DFT-LDA predicts that rhombohedral Cd6HgS6Se (R3m) has a theoretical energy gap of 0.2 eV.
optB88-vdW predicts that monoclinic Mg4TaNbN6 (Cm) has a theoretical energy gap of 2.8 eV.
mBEEF predicts that BaAu2Ga2 (I4/mmm) (+2.25% uniaxial strain along [001]) has a theoretical energy gap of 0.0 eV.
r2SCAN meta-GGA predicts that Ca3Tl3SeS2Cl3 (Cm) (+2% uniaxial strain along [100]) has a theoretical energy gap of 2.9 eV.
DD-r2SCANH gives I-Cu2WS4 a theoretical energy gap of 2.6 eV. In the lab, it shows an optical gap of 2.1 eV (roughly, at an unstated temperature, by diffuse reflectance, on a powder).
HSEsol predicts that tetragonal ScIn3 (I4/mmm) (on the lattice of YIn3) has a theoretical energy gap of 0.0 eV.
HISS+SOC gives BeAu2GeO4 (I-4) (remark: doubtful) a theoretical energy gap of 0.9 eV.
HSEsol predicts that cubic TiMnRhSi (F-43m) has a theoretical energy gap of 1.3 eV.
BEEF-vdW predicts that rhombohedral RbAcSeTe (R3m) has a theoretical energy gap of 2.2 eV.
DD-RSH-CAM predicts that rhombohedral SrSiF6 (R-3) (on the lattice of CaSiF6) has a theoretical energy gap of 14.9 eV.
rev-vdW-DF2 predicts that hexagonal CeAgGe (P63mc) has a theoretical energy gap of 0.0 eV.
DD-RSH-CAM predicts that trigonal Sn2PtSe6 (P-31m) (+1.5% biaxial strain in the (0001) plane) has a theoretical energy gap of 1.3 eV.